Computed values

C2 In1 Nb2 Ta1 [P6$_{3}$/mmc]; r2SCAN meta-GGA; volume 14 Å³/atom
Ag2CO3 [P21/m]; HSE06 hybrid DFT; volume 14 Å³/atom [experiment: volume = 12.57 Å³/atom (diffraction)]
CsCl-type TlI; r2SCAN+rVV10; hole mass in the heaviest direction 0.57 mₑ; holes' distance to the next band at their edge 1.51 eV; electrons' least distance to the next band, among the states near their edge 0.00 eV; holes' least distance to the next band, among the states near their edge 0.34 eV
Ag1 Lu1 Se2 [I4$_{1}$md]; r2SCAN+rVV10; density 7.88 g/cm³; energy above competing phases 34 meV/atom; cohesive energy 4.61 eV/atom [experiment: Ag1 Lu1 Se2 (orthorhombic, AgErSe2 type, P212121): density = 7.64 g/cm³ (X-ray density)]
PbGa2Br4 [Cmmm]; r2SCAN+rVV10; volume 33 Å³/atom
Hg2 K1 Mg1 P1 [P4/nmm]; r2SCAN+rVV10; magnetic moment 0.0 μB/atom
Au1 Br4 Cu1 [I$\bar{4}$]; r2SCAN+rVV10; density 5.62 g/cm³; energy above competing phases 35 meV/atom; cohesive energy 2.57 eV/atom
Cs6 Mo1 O12 W2 [C2/c]; HSE06 hybrid DFT; computed band gap 6.0 eV
Y2SiCl2 [P63mc]; r2SCAN+rVV10; formation energy -1.9 eV/atom
Co3 Mn1 O4 [I4/mmm]; r2SCAN+U; harmonic heat capacity per volume at 298 K by r2SCAN+U 3.49 MJ/(m³·K)
YbAl2 [Fd-3m]; PBEsol, Reuss's bound at 300 K; Reuss bulk modulus at 300 K by PBEsol 66 GPa [experiment: bulk modulus = 47.5 GPa (approximate value)]
Na1 O2 Sb1 [C2/c]; a calculation of effective masses (r2SCAN on HSE06's structure, without spin-orbit coupling); distance from the holes' edge to the other spin's 0.00 eV
H3 Na2 Rh1 [Immm]; phonons alone in r2SCAN, at 300 K; mean free path of electrons at 300 K in r2SCAN 32.9 nm
CaAgSb [P63mc], start: r²SCAN; GW (G0W0@r2SCAN); computed band gap 0.8 eV
Nb6 V7 [R$\bar{3}$m]; DFT (PBE); lowest plasma frequency of any direction 2.50 eV; highest plasma frequency of any direction 2.68 eV; root-mean-square Fermi velocity 1.76 10⁵ m/s; resistivity times mean free path 14.1 10⁻¹⁶ Ω m²; resistivity times mean free path, along the best axis 14.1 10⁻¹⁶ Ω m²; resistivity times mean free path, along the worst axis 14.2 10⁻¹⁶ Ω m²
Al1 Cu1 Nb1 Zr3 [C2]; DFT (PBE); magnetic moment 0.0 μB/atom